Calculated properties

GaBAs₂ in P6̄m2, in the unit cell of GaBP₂ / r2SCAN+rVV10 / average nearest-neighbor distance: 2.079 Å / average As-site bond length (3 nearest neighbors): 2.079 Å
θ-TaN in P-6m2, +3.6% uniaxial strain along [0001], other dimensions held / r²SCAN / DOS within ~0.2 eV of E_F: 0.028 states/eV per atom / energy relative to the unstrained structure: 35.03 meV per atom / stress along the uniaxial loading direction (positive for tension): 27.95 GPa
mercury in P6/mmm / GGA-PBEsol (remark: doubtful) / cell length c: 3.065 Å / average nearest-neighbor distance: 3.047 Å
Y₂SiWO₈ in I4̄ / MACE-MPA-0 (machine-learned potential) / lowest optical phonon frequency at Γ (imaginary shown as negative): -31.95 cm⁻¹
tantalum pentoxide in Cmmm, ε_biax = -1.6% in the (001) plane / GGA-PBE / computed band gap: 2.3 eV [experiment: unstrained Ta2O5 (phase not stated): band gap 4.1 eV (approximate value)]
Hf₂HF in P4̄m2, external pressure of 6 GPa / GGA-PBE (remark: doubtful) / cell length c: 5.260 Å
NaMnAs in P4/nmm, ε_biax = +2.4% in the (110) plane / GGA-PBEsol / largest on-site spin moment: 3.376 Bohr magnetons / energy relative to the unstrained structure: 5.491 meV per atom / direction-averaged in-plane stress σ_ip (positive for tension): 1.896 GPa [experiment: unstrained NaMnAs (PbFCl type, P4/nmm): ordered moment 4.01 μB (for Mn, extrapolated to 0 K)]
MgIn₂TiS₆ in R3 / GGA-PBEsol / harmonic average of the effective mass of holes over crystal directions: 2.216 m₀
Y₂ScInN₄ in P2/m / GGA-PBEsol / compression modulus: 180 GPa
SnSSe in R3m / vdW-DF-C09 / DOS within ~0.2 eV of E_F: 0.358 states/eV per atom / Fermi velocity averaged over the Fermi surface: 6.080 10⁵ m/s
HfVTi₂O₈ in Cmm2, ε_biax = +1% in the (100) plane / optB86b-vdW (remark: doubtful: the average over energy may be far from the value at the Fermi level itself, and can even change the other way) / DOS within ~0.4 eV of E_F: 0.278 states/eV per atom
tin diselenide, 2D sheet, uniaxially strained in-plane by +1.2%, normal to a shortest lattice vector / GGA-PBE / lowest optical phonon frequency at Γ (imaginary shown as negative): 103.2 cm⁻¹
wurtzite CdTe in P63mc, +0.5% uniaxial strain along [1-100] / PET-OMat-S+D3(BJ) (machine-learned potential) (remark: without LO-TO splitting) / highest Γ-point phonon frequency: 148 cm⁻¹ [experiment: unstrained CdTe (F-43m): highest zone-centre phonon 141 cm⁻¹ (Raman scattering)]
GaAlNAs in P-6m2 / PET-OMAD-S (machine-learned potential) / lowest optical phonon frequency at Γ (imaginary shown as negative): -372.4 cm⁻¹
rutile-type palladium(II) fluoride / r²SCAN / DOS within ~0.2 eV of E_F: 0.783 states/eV per atom
PbSe, sheet, -1% uniaxial strain in its plane, at right angles to a shortest lattice vector / HSE / ionisation energy: 4.6 eV